Calculated properties

Calculations on CoNiSi2 [No. 4] with LAK yield a calculated energy gap of 0.00 eV.

With r²SCAN, we obtain for FeCo2Ir2ZnGa2 [P4/mmm] (2 + 2 superlattice) a ΔEf of -0.28 eV atom⁻¹.

With HSE06, we obtain for Zr6MnInBi [P-6] (remark: doubtful: it includes the strain energy of another functional's geometry) a ΔEf of -0.09 eV atom⁻¹.

Calculations on LiRuNiGa [F-43m] with r²SCAN yield a calculated density of 8.126 g/cm3, an avg. NN distance rNN of 2.503 Å, an a-axis lattice constant of 5.782 Å and a mean interatomic distance between ruthenium and its 8 nearest neighbouring atoms of 2.503 Å.

With PBEsol, we obtain for BaSrAu3Al4As [No. 115] (SL with (m, n) = (2, 2)) a ΔEf of -0.63 eV atom⁻¹.

Calculations on SrCaGe2O6 [No. 123] (SL with (m, n) = (1, 1)) with HISS yield a calculated energy gap of 3.75 eV.

In the lab, SnS2 (P63mc) shows a band gap of 2.22 eV (4-layer polytype, optical absorption). Calculations on 4H-SnS2 [P63mc] with HSE06+D3 yield a calculated energy gap of 2.31 eV.

With r²SCAN, we obtain for SrPbH2O2ClBr [P3m1] (1 + 1 superlattice) an effective mass of electrons of 0.51 m0.

Calculations on B11 TiAg with LDA (remark: doubtful: the average over energy may be far from the value at the Fermi level itself, and can even change the other way) yield a density of states N(E) averaged over approximately EF ± 0.4 eV of 0.622 states/eV per atom.

Calculations on Hf6PtPd [No. 200] with HSE12s yield a density of states N(E) averaged over approximately EF ± 0.4 eV of 0.862 states/eV per atom.

Calculations on Ti6SnGeN2 [No. 12] (SL with (m, n) = (2, 2)) with r²SCAN yield a mean interatomic distance between germanium and its 8 nearest neighbouring atoms of 2.674 Å and a mean interatomic distance between tin and its 8 nearest neighbouring atoms of 2.820 Å.

With PBEsol, we obtain for Rb2MnBr2Cl2 [No. 35] (SL with (m, n) = (2, 2)) (remark: not the ground state) a net magnetic moment μ of 0.71 μB/atom.

Calculations on Sc2GeS [No. 166] with PBEsol yield an atomic volume of 18.6 A^3/atom.

With MACE-MPA-0 (machine-learned potential), we obtain for Ti6InSn [No. 25] (SL with (m, n) = (1, 1)) an atomic volume of 18.0 A^3/atom.

Calculations on Hf2Ti2In2AlGa [No. 25] (SL with (m, n) = (1, 1)) with HSE12s+SOC yield a density of states N(E) averaged over approximately EF ± 0.4 eV of 0.532 states/eV per atom.

With r²SCAN, we obtain for U2AsPS2 [No. 129] (SL with (m, n) = (1, 1)) a net magnetic moment μ of 0.85 μB/atom.